AlGa2Sb3 (space group P3m1, trigonal), biaxially strained by +1% in the (10-10) plane by DFT-r2SCAN -> volume 29.5 Å³/atom
V2FeBa3O9 (space group P63/mmc, hexagonal) by DFT-r2SCAN -> largest spin moment on one atom 3.830 μB
GeSi2N4 (space group P21/m, monoclinic) by GLLB-SC -> calculated smallest direct gap 5.864 eV
Rh2Co (space group Fm-3m, cubic) by optB86b-vdW -> density of states within about 0.2 eV of the Fermi level 1.896 states/eV per atom, mean Fermi velocity 2.089 10⁵ m/s, spin polarisation near the Fermi level -1.54 %, largest spin moment on one atom 1.778 μB
B2 AlSc by PBEsol+U -> volume 18.7 Å³/atom
Sn2Co3Mn3 (space group P4mm, tetragonal) by SevenNet-l3i5 (machine-learned potential) (remark: not the ground state) -> lowest optical phonon at the zone centre (negative if imaginary) 94.44 cm⁻¹
AlB2N3 (space group Cm, monoclinic), uniaxial strain ∥ [001]: +2% by DFT-PBE -> static permittivity 8.6
CoNiSi4 (space group P4/mmm) by DFT-PBE -> density of states within about 0.2 eV of the Fermi level 0.187 states/eV per atom
NiCoMn2 (space group P2/m, monoclinic) by SevenNet-l3i5 (machine-learned potential) -> volume 10.5 Å³/atom
SnZrS4, free-standing 2D crystal by DFT-HSE06 -> electron affinity 6.07 eV
Zr2HfSe6, free-standing 2D crystal by DFT (LDA) -> electron affinity 5.35 eV
Sn5Ge5Si2 (space group Cm, monoclinic) by PET-OMat-S (machine-learned potential) -> bulk modulus 48 GPa
InNa3 (space group I4/mmm, tetragonal), under 4 GPa by DFT-PBEsol -> density of states within about 0.2 eV of the Fermi level 0.476 states/eV per atom, mean Fermi velocity 6.265 10⁵ m/s
As5P3O12 (space group P1, triclinic) by SevenNet-0+D3(BJ) (machine-learned potential) (remark: doubtful: it relaxed to a cell whose proportions differ from the given one's by over 8%; without LO-TO splitting) -> top optical phonon 801 cm-1
Mg2WB6 (space group P6/mmm), +2% biaxial strain in the (0001) plane by DFT-PBEsol -> strain normal to the (0001) plane -0.556 %
argutite (germanium(IV) oxide), uniaxial strain ∥ [100]: +0.8% by DFT (LDA) -> energy relative to the unstrained cell 0.281 meV/atom, uniaxial stress, positive in tension 1.280 GPa
InGe2SbS5, free-standing 2D crystal, biaxial in-plane strain ε = +3.6% by DFT-PBE -> calculated band gap 0.67 eV
CdMnTi2O6 (space group R3) by PBE+rVV10L+U -> net moment 0.50 μB/atom
hexagonal diamond elemental silicon by DFT-r2SCAN -> bulk modulus 97 GPa; vs observed: Si (diamond, Fd-3m): bulk modulus = 99 GPa
CoFeB2 (space group Pmn21, orthorhombic), biaxially strained by +0.75% in the (010) plane by MACE-MPA-0 (machine-learned potential) -> energy relative to the unstrained cell 1.251 meV/atom, mean in-plane stress, positive in tension 3.418 GPa
SnTaS4, free-standing 2D crystal, biaxial in-plane strain ε = +2.4% by DFT (LDA) (remark: doubtful) -> energy relative to the unstrained cell 10.54 meV/atom
tungsten monocarbide (WC) (space group Fm-3m, cubic), biaxially strained by -1.5% in the (110) plane by DFT-PBEsol -> volume 10.1 Å³/atom; vs observed: unstrained WC (P-6m2): volume = 10.32 Å³/atom (diffraction)
tetragonal bismuth iron oxide by vdW-DF -> net moment 0.00 μB/atom; vs observed: BiFeO3 (perovskite): saturation moment per atom = 0.01 μB (in a saturating field, 5 K, weak ferromagnetism of canted antiferromagnet, epitaxial film, SQUID magnetometry)
layered hexagonal scandium(III) nitride by DFT-PBE (remark: doubtful) -> static permittivity 33.5; vs observed: ScN (Fm-3m): static permittivity = 29.5 (film, spectroscopic ellipsometry)